Computed values

We ran r²SCAN on PdBi2 in I4/mmm and found that its cell volume per atom is 25 Å3/atom. Experimentally, PdBi2 (I4/mmm) has a volume of 24.46 Å³/atom (diffraction). When cubic CaF2 in Pn-3m is calculated with r²SCAN, the cell volume per atom is 20 Å3/atom. In the lab, CaF2 (Fm-3m) shows a volume of 13.59 Å³/atom (diffraction).